First-principles data

r²SCAN gives BCaH5 [Pmn2_1, No. 31] a cell volume per atom of 9 Å³ per atom. r²SCAN predicts that Co4GaMn [Cmmm, No. 65] has a crystal density of 8.53 g/cc, a formation energy ΔEcp relative to the most competing phases of 13 meV per atom, a cohesive energy (E_coh) of 4.31 eV/atom and a D(EF) of 0.69 per eV per atom. HSE predicts that AgNa3Te2 [R-3c, No. 167] has a computed Eg^dir of 2.96 eV. r²SCAN gives AgHgIS [I2_12_12_1, No. 24] a formation enthalpy of -0.3 eV/atom. r2SCAN+rVV10 gives BrSV [Pmmn, No. 59] a crystal density of 4.05 g/cc and a cohesive energy (E_coh) of 4.32 eV/atom. r²SCAN gives OsN4F3 [Cc] a cell volume per atom of 16 Å³ per atom. r²SCAN predicts that AuGdLa [Amm2, No. 38] has a magnetization M of 0.0 μB per atom. vdW-DF-cx gives LaOS [Cmce, No. 64] a formation enthalpy of -2.8 eV/atom. r²SCAN predicts that Br6Cs2Ni [Fm-3m, No. 225] has a crystal density of 4.39 g/cc, a formation energy ΔEcp relative to the most competing phases of 49 meV per atom and a cohesive energy (E_coh) of 2.71 eV/atom. Measurements on HgO (Pnma) find a volume of 16.07 Å³/atom (diffraction). GGA-PBE predicts that HgO [Pnma] has a cell volume per atom of 19 Å³ per atom. r²SCAN gives Ba3HfRe2O9 [P-3m1] a magnetization M of 0.0 μB per atom. Measurements on CoLa2O4 (Cmce) find an ordered moment of 2.9 μB (for Co). r²SCAN predicts that orthorhombic CoLa2O4 has a largest atom-resolved magnetic moment of 2.38 μB, a magnetization of 0.00 T and an energy of the lowest non-ferromagnetic order relative to the ferromagnetic state of -104 meV per magnetic atom. HSE predicts that CdGa2Sb4Si [I-42m, No. 121] has a computed Eg^dir of 0.71 eV. r²SCAN predicts that TaMn6Ir6 [I4/mmm] has a cell volume per atom of 14 Å³ per atom. HSE predicts that BaAg2PbS3 [R3m] has a computed E_gap of 1.8 eV. r2SCAN+rVV10 gives SSeTa [P6_3mc, No. 186] (remark: the magnetic order is undecided) a largest atom-resolved magnetic moment of 0.33 μB and an unsigned degree of spin polarisation at EF of 46 %.